Compound  Symmetry  Case  Theory  Remark  Result  expt.
Bi3SbSe2Te4  #8  nanosheet, 2 monolayers  PBEsol+D3(BJ)  doubtful  VBM depth below vacuum 5.87 eV  -
MgCdTe2  P3m1  (11-20) surface, 9.1 Å film  DFT (LDA)  -  VBM depth below vacuum 5.82 eV  -
Cd2SSe  #31  (100) surface, 6.3 Å thick film  DFT-PBEsol  -  surface energy 0.41 J/m^2  -
Nb2Ti2C3N  #139  -  DFT-PBE  doubtful: it includes the strain energy of another functional's geometry  mixing energy relative to NbTiN2 and NbTiC2 in the P4/mmm structure -34.87 meV/atom  -
HfTaSSe3  #8  nanosheet, 1-layer slab  r2SCAN+D3(BJ)  doubtful: it includes the strain energy of another functional's geometry  ΔE_f -1.19 eV/atom  -
Co2PdNi3  #156  Zn_Ni defect (site 1 of 3), doped with 16.7% zinc and biaxially strained by -3% in the (0001) plane  DFT-PBEsol  -  average DOS within approximately ±0.4 eV of the Fermi level 1.125 states/eV per atom; spin polarisation near the Fermi level -59.36 %; net magnetic moment of the simulation cell (spin only) 9.734 μB; highest spin magnetic moment among all atomic sites 1.723 μB  -
Ga2SeS  #187  Cl_S defect, site fraction 1/8  PBE0  -  calculated width of the largest electronic gap close to E_F 0.673 eV; calculated energy separation between the highest filled and lowest empty states 0.000 eV  -
α-NaVO3  -  -  DFT-PBEsol  -  average volume per atom 14.1 Å^3/atom  NaVO3 (Cc): volume = 13.74 Å³/atom (diffraction)
antifluorite Na2Se  #225  (110) surface, 9.7 Å thick film  HSE06@PBE  -  calculated band gap 2.90 eV  -
YBi3Cl12  Im-3m  -  DFT-PBEsol  -  ΔE_f -1.28 eV/atom  -
Al6AsP2Sb3  #8  Te_As defect, site fraction 1/4  PBE+D3(BJ)  doubtful: it includes the strain energy of another functional's geometry  substitution energy E_sub 0.64 eV  -
As2Sb2SeTe5  #6  nanosheet, 2 monolayers  PBE+D3  doubtful  E_vac − E_CBM 4.07 eV  -